Computed values

La3AlO (lanthanum aluminum oxide) in Pm-3m | r2SCAN (remark: without LO-TO splitting) | maximum zone-center phonon frequency (no LO-TO splitting) 353 cm^-1
Cu2Lu2Sr2Se3S3 in Cm | PBEsol | lowest zone-center optical phonon frequency (negative if imaginary) 49.44 cm^-1
LuRhF6 (lutetium rhodium fluoride) in R-3 | HSE06 (remark: doubtful: it relaxed to a cell whose proportions differ from the given one's by over 8%) | calculated band gap 4.49 eV
BeCdSe2 (beryllium cadmium selenide) in Cm | HSE06 | calculated band gap 2.47 eV
VFe2Ga in Fm-3m | RPA@PBEsol (remark: doubtful: it includes the strain energy of another functional's geometry) | E_form -0.30 eV atom⁻¹
palmierite-type strontium orthovanadate, -2.4% biaxial strain in the (0001) plane | PBEsol | mean atomic volume 13.4 Å^3/atom; vs expt.: unstrained Sr3V2O8 (R-3m): volume 14.10 Å³/atom (diffraction)
Pt2TiSe4Te2 in P-3m1, -2% uniaxial strain along [11-20] | PBEsol | density of states within about 0.2 eV of the Fermi energy 0.427 states/eV per atom | max. atomic spin moment ms 0.000 Bohr magnetons
SrNi2As2 (strontium nickel arsenide) in I4/mmm, -1.5% biaxial strain in the (100) plane | HSE06 | calculated band gap 0.00 eV; vs expt.: unstrained SrNi2As2 (I4/mmm): band gap 0 eV (a metal, no gap)
NbNi2Ga in P4/mmm | r2SCAN | phonon-induced electrical resistivity parallel to the basal plane at 300 K 12.53 μΩ-cm | ρph(300 K) along c 13.56 μΩ-cm | electron-phonon coupling constant λ 0.403 | electron mean free path (EMFP) at 300 K 7.463 nm; vs expt.: NbNi2Ga (Fm-3m): electron–phonon coupling constant 0.5 (by McMillan's formula, McMillan formula)
Cd4LaY in F-43m | rSCAN | density of states within about 0.2 eV of the Fermi energy 0.762 states/eV per atom
ZrRu2Si (zirconium ruthenium silicide) in Fm-3m, -2% uniaxial strain along [001] | PBEsol | mean atomic volume 14.4 Å^3/atom
Ca2PtGaO6 (calcium platinum gallium oxide) in R-3 | r2SCAN+D3(BJ)-ATM | density of states within about 0.4 eV of the Fermi energy 0.464 states/eV per atom